compound; space group; case; lab value; method; result
ordered TlGaS0.5Se1.5; -; atomically thin sheet; -; GGA-PBE; "average distance from each atom to its closest neighbor 2.584 angstrom; height difference Δz between the highest and lowest atoms 5.234 angstrom; a-axis length 3.952 angstrom; unit cell dimension b 6.840 angstrom; average distance from the Tl site to its 4 nearest neighbors 2.654 angstrom"
ordered Ge0.8Si0.2; Imma, No. 74; -3% biaxial strain in the (001) plane; -; Tersoff (force field); mean atomic volume 21.2 Å3/atom
Al2O3 (aluminium oxide); R-3, No. 148; +1.6% biaxial strain in the (0001) plane, other dimensions held; -; GGA-PBEsol; "E_strained − E_unstrained 7.847 meV atom⁻¹; average in-plane stress (σxx + σyy)/2 (tensile > 0) 8.728 GPa"
WNbP2Br2; P-6m2; -; -; r²SCAN; density of states N(E) averaged over approximately EF ± 0.2 eV 0.689 states/eV per atom
B1 C1 Zn1; P-6m2, No. 187; -; -; r²SCAN; theoretical bandgap energy 0.00 eV
KAlF4 (potassium aluminium tetrafluoride); I-4m2, No. 119; +3% shear strain between [100] and [001]; -; GGA-PBE; theoretical bandgap energy 6.43 eV
F6 Ge1 K1 Na1; F-43m, No. 216; -; -; GGA-PBEsol; "crystallographic density Dx 3.042 g/cc; average distance from each atom to its closest neighbor 1.985 angstrom; a-axis length 8.159 angstrom; average distance from the K site to its 12 nearest neighbors 2.893 angstrom"
ordered Mg0.4Cd0.4Hg0.2S; R3m, No. 160; -2.25% uniaxial strain along [0001], other dimensions held; -; GGA-PBEsol; "average distance from each atom to its closest neighbor 2.465 angstrom; shortest S–neighbor distance in the first coordination shell 2.418 angstrom; maximum first-shell bond length around sulfur 2.525 angstrom"
N2 Sc1 Y1; P4/mmm, No. 123; +5.4% shear strain between [001] and [110]; -; MACE-MPA-0 (machine-learned potential); "E_strained − E_unstrained 17.94 meV atom⁻¹; shear stress 7.963 GPa"
Ag6 Cl8 Mg1; Fm-3m, No. 225; -; -; GFN1-xTB (tight binding); theoretical direct gap Eg,dir 1.983 eV
Au1 Se3; P4/mmm, No. 123; -; -; PBE+D4; enthalpy of formation 0.07 eV per atom
Pt4GeSi3; Cmc21; -; -; AM05; density of states N(E) averaged over approximately EF ± 0.4 eV 0.253 states/eV per atom
ordered In0.5Ga0.25Al0.25As; P3m1, No. 156; -; -; GFN1-xTB (tight binding); mean atomic volume 24.7 Å3/atom
Cr2 Na5 Ni4 O12; P-1, No. 2; -; -; PBE+U; enthalpy of formation -1.61 eV per atom
Ba1 O6 Pb1 Ti2; Pmm2, No. 25; +1.5% biaxial strain in the (100) plane; -; GGA-PBE; "E_strained − E_unstrained 2.108 meV atom⁻¹; average in-plane stress (σxx + σyy)/2 (tensile > 0) 1.552 GPa"
FeF3; Pm-3m; +1.6% biaxial strain in the (001) plane, other dimensions held; -; r²SCAN; net spin moment 1.25 Bohr magnetons per atom
Au1 Zn3; P-6m2, No. 187; -; Au1 Zn3 (Pm-3n): volume 15.43 Å³/atom (diffraction); GGA-PBEsol; mean atomic volume 15.0 Å3/atom
Ta1 Ti1; Cmmm, No. 65; -1.2% uniaxial strain along [100]; -; CHGNet 0.3.0 (machine-learned potential); "E_strained − E_unstrained 0.274 meV atom⁻¹; uniaxial tensile stress (negative in compression) -0.436 GPa"
Ag4 As1 I1; I4/mmm, No. 139; on the lattice of Na4AsI; -; DFT-LDA; density of states N(E) averaged over approximately EF ± 0.2 eV 0.329 states/eV per atom
ordered Ga0.5Al0.5BN2; Cm, No. 8; -3% uniaxial strain along [001]; -; GGA-PBEsol; "maximum first-shell bond length around boron 1.707 angstrom; strain averaged over the two transverse directions 0.721 %"
Ge1 Hf3 O8; C2/m, No. 12; -; -; vdW-DF2; theoretical direct gap Eg,dir 1.662 eV
CuPt-ordered In0.5Ga0.5P; R3m, No. 160; at 3 GPa; -; GFN1-xTB (tight binding); mean atomic volume 23.2 Å3/atom
C3 Sc1 Zr2; I4/mmm, No. 139; +4.5% biaxial strain in the (110) plane; -; GGA-PBE; density of states N(E) averaged over approximately EF ± 0.2 eV 0.336 states/eV per atom
ordered Ga0.375Al0.625As; P3m1, No. 156; -2.4% biaxial strain in the (11-20) plane; -; PBE0@PBE; theoretical direct gap Eg,dir 2.115 eV